Calculations on Ti4NbC2N3 in #160 with PET-MAD-S 1.6 (machine-learned potential) yield a V/N of 10.1 Å³/atom.
Calculations on NbRe2 in I4/mmm with DFT (PBE) yield a V/N of 15.9 Å³/atom.
With non-SCC DFTB (tight binding), we obtain for β-tridymite silica in #194 (at 6 GPa) a V/N of 15.7 Å³/atom. In the lab, SiO2 (P63/mmc) at ambient pressure shows a volume of 15.23 Å³/atom (diffraction).
With PET-OMat-S (machine-learned potential), we obtain for the potassium lanthanum magnesium oxide KLaMg2O4 in #123 (-3% biaxial strain in the (001) plane) a V/N of 14.3 Å³/atom.
Calculations on ordered CsCl0.5Br0.5 in #123 (-1.5% biaxial strain in the (001) plane) with r2SCAN meta-GGA yield a V/N of 37.2 Å³/atom.
Calculations on VAsCl in #38 (-1.5% biaxial strain in the (100) plane) with PBE+D3(BJ) yield a V/N of 17.3 Å³/atom.
Calculations on Si2N2O in Cmc21 (+1% uniaxial strain along [001]) with PBEsol+D3(BJ) yield a V/N of 11.7 Å³/atom. When unstrained Si2N2O (Cmc21) is measured, the volume is 11.76 Å³/atom (diffraction).
Calculations on t-tellurium (-2% uniaxial strain along [11-20]) with PBE+D3 yield a V/N of 33.5 Å³/atom. Experimentally, unstrained Te (P3121) has a volume of 33.94 Å³/atom (diffraction).